Simulation summary

With r²SCAN, we obtain for tetragonal CaRh2GaGe in I4mm a mean density of states in a window of roughly ±0.4 eV centred on E_F of 0.387 states/eV per atom.

Calculations on monoclinic TaW2Mo8 in C2/m with PET-MAD-S 1.6 (machine-learned potential) yield a compression modulus of 189 GPa.

Calculations on a (001)-oriented surface of tetragonal HfTa4C5 in I4/m (8.9 Å thick film) with HSE (remark: doubtful: it includes the strain energy of another functional's geometry) yield a γ_surf of 1.71 J/m2.

With GGA-PBEsol, we obtain for cubic Sr2OsH6 in Fm-3m an atomic volume of 11.9 Å³/atom.

With MS-PBEl, we obtain for trigonal LiTl2TiCl6 in P-3m1 a largest atomic spin magnetic moment of 0.887 μB.

Calculations on trigonal InGaAl4As6 in P3m1 with HSEsol yield a computed maximum bandgap in the neighbourhood of the Fermi energy of 1.298 eV and a computed E_LUMO − E_HOMO of 1.298 eV.

Calculations on HfFeGe in P4/nmm with N12 (remark: doubtful: it includes the strain energy of another functional's geometry) yield a ΔE_f of -0.70 eV/atom.

Calculations on Mn_Ti in rhombohedral Ti2Co3Ni in R-3m (1-in-8 replacement) with GGA-PBEsol yield a mean density of states in a window of roughly ±0.4 eV centred on E_F of 1.318 states/eV per atom, a degree of spin polarisation around E_F of -21.15 %, a cell spin magnetic moment of 10.15 μB and a largest atomic spin magnetic moment of 3.217 μB.

Calculations on a (110)-oriented surface of monoclinic ordered Sn0.4Ge0.2Si0.4 in C2/m (H-capped slab of thickness 8.2 Å) with GGA-PBEsol yield an electron affinity of 3.42 eV.

With OFR2, we obtain for tetragonal W2Co in I4/mcm a mean density of states in a window of roughly ±0.2 eV centred on E_F of 0.853 states/eV per atom.

With GGA-PBEsol, we obtain for a (001)-oriented surface of anticotunnite Li2O (14.6 Å thick film) a γ_surf of 0.68 J/m2.

Calculations on orthorhombic Ag2GeSSe2 in Cmc2_1 with LDA (remark: doubtful: the gap is so narrow that the bands may be crossed or inverted) yield a computed E_g^dir of 0.251 eV.

Calculations on hexagonal ordered GaSe0.75S0.25 in P-6m2 with r²SCANh yield a computed maximum bandgap in the neighbourhood of the Fermi energy of 1.895 eV and a computed E_LUMO − E_HOMO of 1.895 eV.

Calculations on rhombohedral ScTlTe2 in R-3m with r²SCAN yield an a-axis length of 4.259 Å and a cell parameter along the c axis of 24.33 Å. In experiments on it, a = 4.213, c = 24.099 Å (powder).

Calculations on a (100)-oriented surface of tetragonal Rb2UO4 in I4/mmm (4.3 Å thick film) with TASK yield an ionization energy of 3.53 eV.

With GGA-PBEsol, we obtain for a (111)-oriented surface of cubic WIr3 in Pm-3m (4.5 Å thick film) a γ_surf of 2.69 J/m2.